AgCu4PdSn2 (space group Pmm2) by PET-OMat-S (machine-learned potential) => lowest optical phonon at the zone centre (negative if imaginary) 77.93 cm⁻¹
ZnAl2HfN4 (space group I-42m) by PET-MAD-S 1.6 (machine-learned potential) => bulk modulus 178 GPa
MgHgZnS3 (space group P3m1) by DFT-PBEsol => lowest optical phonon at the zone centre (negative if imaginary) 19.33 cm⁻¹
AlBN2 (space group R3m), cell parameters taken from GaBN2 by DFT-r2SCAN => lowest optical phonon at the zone centre (negative if imaginary) 315.9 cm⁻¹
RuCo2Ni (space group Cm), at p = 16 GPa by DFT-PBEsol => density of states within about 0.2 eV of the Fermi level 1.435 states/eV per atom, mean Fermi velocity 2.471 10⁵ m/s, spin polarisation near the Fermi level -9.58 %, largest spin moment on one atom 0.937 μB
YTiAu6 (space group Pmm2) by DFT-PBEsol => volume 18 Å³/atom
SnTe (space group Pnma) by rev-vdW-DF2 => volume 32 Å³/atom [expt.: SnTe (Fm-3m): volume 31.55 Å³/atom (diffraction)]
Ti8Co7Ir (space group I4/mmm) by DFT-HSE06 => magnetic moment 0.4 μB/atom